C12H20N6O2 (P-1): calculated and measured properties

Volume: calculated: r2SCAN+rVV10 8.09 Å³/atom | lab: 8.45 Å³/atom (101 K, diffraction)